Calculated properties

| crystal | space group | system | measured | functional | remark | result |
|---|---|---|---|---|---|---|
| wurtzite InSb | P63mc | - | InSb (zincblende, F-43m): band gap 0.17 eV (300 K) | DFT-HSE06 | - | calculated smallest direct gap 0.307 eV |
| ScNi5 | P6/mmm | - | - | RPBE | - | density of states within about 0.2 eV of the Fermi level 0.969 states/eV per atom; spin polarisation near the Fermi level -40.06 %; largest spin moment on one atom 0.413 μB |
| SiC (carborundum) | No. 187 | - | - | non-SCC DFTB (tight binding) | - | energy relative to the Imm2 structure 716.8 meV/atom |
| W<sub>2</sub>S<sub>3</sub>Se | No. 44 | - | - | r2SCAN+D3(BJ) | - | density 8.066 g/cm³; mean distance to the nearest neighbour 2.425 Å; lattice constant a 3.201 Å; lattice constant b 25.21 Å; lattice constant c 5.540 Å; mean distance from the W site to its 6 nearest neighbours 2.437 Å |
| InCuO | No. 67 | pressurized to 5 GPa | - | DFT-PBEsol | - | longest distance from O to its first shell of neighbours 1.836 Å; change in volume -13.40 % |
| Bi<sub>2</sub>ScSbSe<sub>2</sub>Te<sub>4</sub> | - | ultrathin sheet, isotropic in-plane strain of +3% | - | DFT-PBE | - | calculated band gap 0.83 eV |
| Ga3AlO6 | Cm | -2% uniaxial strain along [010] | Al0.5Ga1.5O3 (alloy, monoclinic beta, C2/m): band gap 5.15 eV (film, XPS energy loss onset) | HSE06@PBE | - | calculated smallest direct gap 4.616 eV |
| LaCu | No. 221 | at the lattice parameters of LaAg | - | PET-OMAD-S (machine-learned potential) | - | bulk modulus 35 GPa |
| GeSiO4 | Cmmm | on the lattice of SnSiO4 | - | PBEsol+U | - | electron effective mass 0.17 m_e |
| SrSc<sub>2</sub>TiO<sub>6</sub> | No. 155 | - | - | rigid-ion Morse (force field) | - | volume 12.8 Å³/atom |
| InScN2 | Cm | - | - | DFT-PBEsol | - | lowest optical phonon at the zone centre (negative if imaginary) 84.91 cm⁻¹; mean electronic relative permittivity 6.817; long-wavelength refractive index (mean over directions) 2.611 |
| Pt<sub>3</sub>Ni<sub>5</sub>Ge<sub>3</sub>Si<sub>5</sub> | No. 6 | - | - | SevenNet-l3i5 (machine-learned potential) | - | volume 13.9 Å³/atom |
| B1 mercury(II) telluride | - | - | HgTe (F-43m): shear modulus 14.7 GPa, Young's modulus 39.4 GPa (290 K, Hill average from single-crystal stiffnesses), Poisson's ratio 0.35 (290 K, Hill average from single-crystal stiffnesses) | DFT-PBEsol | - | density of states within about 0.2 eV of the Fermi level 0.569 states/eV per atom; mean Fermi velocity 8.646 10⁵ m/s; shear modulus (Hill average) 19.73 GPa; Young's modulus (Hill average) 53.30 GPa; energy relative to the wurtzite structure 74.82 meV/atom; Poisson's ratio (Hill average) 0.351 |
| AgCuAl<sub>2</sub> | No. 160 | -1% (11-20) biaxial strain | - | PET-MAD-S 1.6 (machine-learned potential) | - | volume 15.0 Å³/atom |
| I<sub>2</sub>O<sub>5</sub> (iodic anhydride) | No. 14 | -1.5% (010) biaxial strain | - | DFT-r2SCAN | - | hole mass (harmonic mean over directions) 1.896 m_e; energy relative to the unstrained cell 1.226 meV/atom; mean in-plane stress, positive in tension -0.828 GPa |
| Na3GdAu2In6 | P63/mmc | - | - | PBE+U | - | formation energy -0.27 eV/atom |
| Pb2SnZrO6 | P4/mmm | at 12 GPa | - | DFT-PBEsol | - | calculated band gap 2.46 eV |
| KScNb<sub>2</sub>O<sub>6</sub> | No. 123 | - | - | MACE-MPA-0 (machine-learned potential) | without LO-TO splitting | highest zone-center phonon 707 cm-1 |
| W<sub>2</sub>Mo<sub>2</sub>S<sub>3</sub>Te<sub>5</sub> | No. 6 | +0.75% uniaxial strain parallel to [100] | - | PET-MAD-S 1.6+D3(BJ) (machine-learned potential) | - | volume 23.2 Å³/atom |
| cubic lanthanum aluminium oxide | No. 221 | -1% (001) biaxial strain | unstrained LaAlO3 (R-3c): band gap 5.6 eV (single crystal, optical measurement) | GW (G₀W₀@PBE) | - | calculated smallest direct gap 4.795 eV |
| SnSSe | - | ultrathin sheet | - | HSEsol | - | calculated band gap 0.74 eV |
| rutile titanium(IV) oxide | No. 136 | +2.25% [100]/[001] shear strain | unstrained TiO2 (anatase, I41/amd): electron mass 1 m_e (single crystal) | mBJ | doubtful | electron effective mass 0.85 m_e |
| Sr3HfMn2O9 | P4mm | -1.5% biaxial strain in the (001) plane | - | DFT-HSE06 | - | magnetic moment 0.00 μB/atom |
| In<sub>2</sub>AlGaO<sub>6</sub> | No. 146 | - | - | revPBE | - | calculated smallest direct gap 2.081 eV |